{"formula": "trigonal Sr3VSi2O8", "sg": "P-3m1, trigonal", "case": "neutral Sr vacancy (Vac_Sr) (23-fold site), 42-atom cell", "xc": "CAM-B3LYP", "remark": "doubtful: the run may have ended in a false, metastable or unconverged electronic or spin state", "calculated maximum gap around the Fermi energy [eV]": 3.263, "calculated ε(lowest unoccupied) − ε(highest occupied) [eV]": 1.591, "largest on-site spin moment [μ_B]": 1.913}
{"formula": "monoclinic WMo2S3Te3", "sg": "Cm, monoclinic", "case": "two-dimensional crystal, 2 layers", "xc": "r2SCAN+D3(BJ)", "remark": "doubtful", "E_vac − EF [eV]": 5.94}
{"formula": "tetragonal UPS", "sg": "P4/nmm, tetragonal", "xc": "LDA", "total magnetic moment per atom [μ_B/atom]": 0.59, "experiment": "saturation moment per atom = 0.3467 μB (5 K, spontaneous moment from easy-axis magnetisation)"}
{"formula": "monoclinic MgHgZn4Te6", "sg": "Cm, monoclinic", "case": "Al-for-Zn substitution (Al_Zn) (site 1 of 4), 8.33% Al", "xc": "r²SCAN", "unit cell dimension a [Å]": 16.46, "unit-cell edge length b [Å]": 4.412, "lattice constant c [Å]": 10.56, "⟨dNN⟩ (dopant site, 4-fold coordination) [Å]": 2.659, "ΔV/V (per-atom volumes) [%]": 1.079}